Calculated properties

crystal	symmetry	method	remark	θD from elastic constants [K]	expt.
Ba2ZrNbO6	P4/mmm	PBE	-	508.8	-
tetragonal FeF2 (iron(II) fluoride)	P42/mnm	PBEsol	-	405.2	Debye temperature = 298 K
monoclinic Al2As4In3Sb	Cm	PET-OMAD-S (machine-learned potential)	-	256.9	-
cubic MnPtSi	F-43m	PBE	-	232.3	MnPtSi (orthorhombic TiNiSi-type, Pnma): Debye temperature = 314 K (calorimetric, relaxation calorimetry)
orthorhombic Ag5CuSn2	Pmm2	PBEsol	-	215.2	-
orthorhombic Ga4Pt	Fmmm	PET-OMat-S (machine-learned potential)	doubtful: it relaxed to a cell whose proportions differ from the given one's by over 8%	93.90	-
GeWO5	Amm2	PET-OMat-S (machine-learned potential)	-	505.1	-
tetragonal ordered Ge0.125Si0.875	P-4m2	GFN1-xTB (tight binding)	-	497.0	-
tetragonal C2NbTi	P4/mmm	PBEsol	-	859.4	-
trigonal ordered Cd0.5Zn0.5Te	P3m1	PBEsol+D3	-	178.4	-
orthorhombic ordered GaP0.8As0.2	Imm2	SevenNet-l3i5 (machine-learned potential)	-	352.9	-
tetragonal RhW	P4/mmm	RPBE	-	413.7	-
inverse spinel magnesium orthostannate	Imma	PBE	-	556.3	-
Ga4PSb3	Pmm2	PET-OMAD-S (machine-learned potential)	-	262.0	-
orthorhombic Al4AsP2Sb	Pmm2	PET-OMat-S (machine-learned potential)	-	399.6	-
monoclinic AlIn2N4Y	P2/m	r2SCAN+rVV10	-	566.9	-
cubic RuSiV	F-43m	PBEsol	-	330.1	-
tetragonal ILaS4Sc2	P4/mmm	r2SCAN	-	236.8	-
4H-silicon	-	PBEsol	-	621.0	Si (Fd-3m): Debye temperature = 640 K (bulk value)
tetragonal CNNbZr	P4/mmm	PBEsol	-	728.4	-
stannite silver zinc tin sulfide	-	PBEsol	-	233.7	-
trigonal ordered Hg0.5Mg0.5S	P3m1	PBE	-	214.7	-
monoclinic Ga7P4Sb3	Cm	PET-MAD-S 1.6 (machine-learned potential)	-	330.2	-
tetragonal ordered KCl0.2Br0.8	I4/mmm	PBEsol+D3	-	178.9	KCl0.2Br0.8 (alloy, Fm-3m): Debye temperature = 179 K (single crystal, from elastic constants)
rutile-type cobalt fluoride	-	PBEsol	-	324.2	Debye temperature = 428 K (from elastic constants)
SiGe	P3m1	PBEsol	-	431.5	-
CaTi2S4	Imma	PET-OMat-S (machine-learned potential)	-	387.9	-
Al3Ga3P2As4	Cm	GFN1-xTB (tight binding)	-	333.4	-
rhombohedral CdO6Sn2Zn	R3	PBEsol	-	370.1	-
orthorhombic Ag5NiSn2	Pmm2	LDA	-	235.4	-
tetragonal ordered In0.5Al0.5Sb	P-4m2	PBE	-	230.3	-
hexagonal WC (tungsten carbide)	P63mc	rev-vdW-DF2	-	323.9	WC (P-6m2): Debye temperature = 621 K (calorimetric, per gram-atom of alloy, low-temperature heat capacity)